When Gd₃GaO₆ (#36) (U: 5, valence: 3) is calculated with r²SCAN+U, with Gd³⁺ and U = 5 eV, the uppermost filled 4f level position calculated with r2SCAN + Hubbard U is -4.7 eV and the bottom of the unoccupied 4f states (r2SCAN+U) is 7.0 eV.

We ran r²SCAN0 on famatinite Cu3SbS4 (I-42m) and found that its volume is 19 Å3/atom. Experiment gives it a volume of 19.49 Å³/atom (diffraction).

When TaTe₄ (#130) is calculated with r²SCAN+rVV10, the modulus of rigidity is 26 GPa and the Young's modulus of elasticity is 65 GPa.

When a (111)-oriented Ba₄Ag₃In surface (#25) is calculated with DFT (r2SCAN), the γ_surf is 0.4 J m-2.

We ran DFT (r2SCAN) on In₁₆O₂₃ (#1) (no spin) and found that its volume is 13 Å3/atom.

When Cs₂SiCl₆ (#225) is calculated with hybrid DFT (HSE06), the calculated bandgap is 4.6 eV.

We ran r²SCAN+rVV10 on In₂Se₅ (#12) and found that its modulus of rigidity is 13 GPa and its Young's modulus of elasticity is 33 GPa.

We ran DFT (r2SCAN) on the (110) surface of AuSc3O6 (P-1) and found that its electron affinity χ from a semilocal functional is 4.35 eV and its ionization potential (semilocal DFT) is 6.62 eV.

We ran hybrid DFT (HSE06) on Rb₃NaNb₄(PO₄)₈ (#1) (no spin) and found that its volume is 16 Å3/atom.

We ran r²SCAN+U on Cu₂Ge₃O₈ (#12) and found that its formation energy per atom is -1.5 eV atom⁻¹.

We ran r²SCANh on ilmenite-type ZnGeO₃ (#148) and found that its calculated bandgap is 4.3 eV.

We ran r²SCAN+rVV10 on a (112̄1)-oriented GaSnS₃ surface (#162) and found that its γ_surf is 0.3 J m-2.

When FeIr (Pm-3m) is calculated with DFT (r2SCAN), the modulus of rigidity is 97 GPa and the Young's modulus of elasticity is 259 GPa.

We ran DFT-PBEsol on SrMg2Ag4 (I4/mmm) and found that its modulus of rigidity is 23 GPa and its Young's modulus of elasticity is 62 GPa.

When a (021)-oriented Pu₂Al₃Si₄ surface (#64) is calculated with DFT (r2SCAN), the γ_surf is 1.1 J m-2.

When a (110)-oriented YScAl surface (#63) is calculated with DFT (r2SCAN), the electron work function is 3.6 eV.

We ran DFT (r2SCAN) on half-Heusler LiInSn (F-43m) and found that its net magnetic moment μ is 0.0 μ_B/atom.

We ran DFT (r2SCAN) on full-Heusler Ru₂VSi and found that its modulus of rigidity is 149 GPa and its Young's modulus of elasticity is 378 GPa.

When V₆RuGa (#123) is calculated with DFT (r2SCAN), the formation energy per atom is -0.2 eV atom⁻¹.

When In₅P₃S₃ (#25) is calculated with DD-r²SCANH with spin-orbit coupling, the DD-r²SCANH direct–fundamental gap difference Eg,dir − Eg is 0.00 eV.

When KLiTe (#129) is calculated with r²SCAN+rVV10, the modulus of rigidity is 13 GPa and the Young's modulus of elasticity is 33 GPa.

We ran DFT (r2SCAN) on Rb₂AgAsS₄ (#2) and found that its volume is 29 Å3/atom.

When BaSrPb₂O₆ (#26) is calculated with DFT (r2SCAN), the net magnetic moment μ is 0.0 μ_B/atom.

We ran r²SCAN+rVV10 on chalcopyrite CuGaTe₂ and found that its calculated bandgap is 0.8 eV. In experiments on it, the band gap is 1.24 eV (at about 300 K).

When Zr₅CSb₃ (#193) is calculated with DFT (r2SCAN), the modulus of rigidity is 67 GPa and the Young's modulus of elasticity is 171 GPa.

We ran r²SCAN, without spin-orbit coupling, over all directions on ZnIn₂SnO₆ (#146) and found that its electron band mass is 0.21 m₀.

When Ag₂GaAlTe₄ (#82) is calculated with DFT (r2SCAN), the compression modulus is 47 GPa.

When Ru₂O₅ (#15) is calculated with DFT (r2SCAN), the net magnetic moment μ is 0.0 μ_B/atom.

When Li₉Nb₁₄S₂₈ (#2) is calculated with DFT (r2SCAN), the volume is 17 Å3/atom.

We ran DFT (r2SCAN) on V₆Fe₇ (#166) and found that its compression modulus is 156 GPa.

When Cd₂SnO₄ (#148) is calculated with hybrid DFT (HSE06), the calculated lowest direct bandgap is 1.96 eV and the calculated energy gap including spin-orbit interaction is 1.96 eV.

When LaRh₆AlGe₃ (#187) is calculated with DFT (r2SCAN), the compression modulus is 185 GPa.